First-principles data

ZrPtAg<sub>2</sub> in Cmcm, #63 by DFT (PBEsol) → volume 17.4 Å³/atom
PbGe<sub>9</sub> in I-4m2, #119 by optPBE-vdW → volume 26.0 Å³/atom
zinc cyanamide (ZnCN<sub>2</sub>) in R-3m, #166 by rSCAN → volume 10.6 Å³/atom [experiment: ZnCN2 (I-42d): volume = 13.16 Å³/atom (293 K, diffraction)]
Y<sub>2</sub>Ni<sub>2</sub>Sn in Immm, #71 by MACE-MPA-0 (machine-learned potential) → volume 20.1 Å³/atom
YNi<sub>6</sub>P<sub>4</sub> in P-6m2, #187 by DFT (PBEsol) → volume 12.0 Å³/atom
hafnium germanate (HfGeO<sub>4</sub>) in I-4m2, #119 by r2SCAN+D3(BJ) → volume 12.2 Å³/atom [experiment: HfGeO4 (I41/a): volume = 10.34 Å³/atom (diffraction)]
Sr<sub>5</sub>OSe<sub>4</sub> in I4/mmm, #139, at 1 GPa by DFT (PBEsol) → volume 27.0 Å³/atom
MgCdZnO<sub>3</sub> in P-3m1, #164 by r2SCAN-L → volume 10.8 Å³/atom
Cu2AlTlSe4 in I-4 by PET-OMAD-S (machine-learned potential) → volume 23.1 Å³/atom
HfSn2S6 in R-3 by vdW-DF → volume 25.7 Å³/atom
In<sub>2</sub>GaAl<sub>3</sub>As<sub>6</sub> in C222, #21 by DFT (PBEsol) → volume 24.4 Å³/atom
Sn<sub>5</sub>GeSi<sub>3</sub>C in Cm, #8, -3% biaxial strain parallel to (001) by r2SCAN meta-GGA → volume 24.0 Å³/atom
La<sub>6</sub>P<sub>2</sub>Se<sub>3</sub>S in C2, #5 by PET-OMAD-S (machine-learned potential) → volume 26.7 Å³/atom
Mg<sub>6</sub>TeS<sub>5</sub> in P31m, #157 by r2SCAN meta-GGA → volume 24.1 Å³/atom
MgMoN<sub>2</sub> in P6<sub>3</sub>mc, #186 by PET-OMat-S (machine-learned potential) → volume 11.0 Å³/atom [experiment: MgMoN2 (P63/mmc): volume = 9.68 Å³/atom (298 K, diffraction)]
Sn6Si5Ge in Cm by r2SCAN+D3(BJ) → volume 26.9 Å³/atom
Zn<sub>3</sub>HgS<sub>3</sub>Se in Amm2, #38 by DFT (PBEsol) → volume 21.4 Å³/atom
NO2 in P-1 by sX-LDA → volume 11.3 Å³/atom [experiment: NO2 (P21/c): volume = 13.54 Å³/atom (228 K, diffraction)]
TiSnS<sub>2</sub>Se<sub>2</sub> in Pm, #6 by r2SCAN+D3(BJ) → volume 23.0 Å³/atom
ordered Mg<sub>0.5</sub>Zn<sub>0.5</sub>S in Pna2<sub>1</sub>, #33, -0.5% biaxial strain parallel to (001) by r2SCAN meta-GGA → volume 21.0 Å³/atom
rubidium iodate (RbIO<sub>3</sub>) in R3m, #160 by r2SCAN meta-GGA → volume 18.7 Å³/atom [experiment: RbIO3 (Pm-3m): volume = 18.47 Å³/atom (diffraction)]
Li<sub>4</sub>NI in R-3m, #166 by DFT (PBEsol) → volume 15.2 Å³/atom
LuIr<sub>4</sub>Au in F-43m, #216 by r2SCAN meta-GGA → volume 16.8 Å³/atom
CoAlSi in P4/nmm, #129 by SevenNet-l3i5 (machine-learned potential) → volume 13.4 Å³/atom